DFT results

ilmenite-type ZnGeO3 in R-3; SevenNet-l3i5 (machine-learned potential); formation energy: -1.55 eV/atom
Sn4S6SeTe in Cm, Sb substituting for Sn (next to 5 S and 1 Te), 1 in 8; DFT-HSE06; computed gap between filled and empty levels: 0.000 eV
Hf₃Fe₂Ni in P4/mmm, tetragonal, Pt substitutional on Ni, 1 out of 4; r²SCAN+rVV10; substitution energy: -1.23 eV
ScPO₃ in R3m, rhombohedral; SOGGA11; volume: 15.5 Å³/atom
BaSr₂Ag₃O₆ in C2/m, monoclinic; r²SCAN-L; volume: 15.6 Å³/atom
Pt2Co5Cu in Cmmm; DFT-PBEsol; density of states within about 0.4 eV of the Fermi level: 1.181 states/eV per atom; spin polarisation near the Fermi level: -61.87 %; shear modulus (Hill average): 103.3 GPa; Young's modulus (Hill average): 270.1 GPa; highest zone-centre vibration of the computed cell: 275.5 cm⁻¹; largest spin moment on one atom: 1.726 μB
Zn₈N₄H₃F in C222, orthorhombic; DFT-PBEsol (remark: doubtful: it relaxed to a cell whose proportions differ from the given one's by over 8%); volume: 10.3 Å³/atom
Sc₃GaO (110) in Cmcm, orthorhombic, thickness t = 12.7 Å; GAM; work function: 3.02 eV
WTi₂SiC₄ in P3m1, trigonal; r²SCAN+rVV10; density of states within about 0.4 eV of the Fermi level: 0.326 states/eV per atom
KBaBi in P63/mmc, (10-10) surface, 10.5 Å film; DFT-r2SCAN; mean distance to the nearest neighbour: 3.424 Å; distance between the film's outermost nuclei: 8.931 Å; shortest distance between two atoms: 3.365 Å
YbMgSn in P6̄2m, hexagonal; DFT-r2SCAN; lattice constant a: 7.571 Å; lattice constant c: 4.677 Å; density: 6.781 g/cm³; mean distance to the nearest neighbour: 3.029 Å; shortest distance between two atoms: 2.915 Å; vs experiment: a = 7.645, c = 4.696 Å (powder X-ray diffraction)
Rh₃Pt in Pm3̄m, cubic, Au substitutional on Rh, 1 out of 24; MACE-MPA-0 (machine-learned potential); substitution energy: 0.67 eV
zincblende ZnPo, neutral F interstitial defect, 32-atom simulation cell; r²SCAN+rVV10; computed widest gap near the Fermi level: 0.284 eV; computed gap between filled and empty levels: 0.000 eV
ZrSe3 in P21/m, Sn substituting for Se (site 2 of 3), 1 in 24; HSE06+D3(BJ) (remark: doubtful: it includes the strain energy of another functional's geometry); substitution energy: 0.98 eV
Mg₁₄NiSn in Amm2, orthorhombic, neutral vacancy on the Mg sublattice (site 1 of 7), 32-site supercell, all Δμ = 0 relative to the elemental phases; r²SCAN+rVV10; formation energy: 0.91 eV
Hf2N in P-3m1, (10-10) surface, 16.7 Å film; DFT-HSE06; density of states within about 0.2 eV of the Fermi level: 0.627 states/eV per atom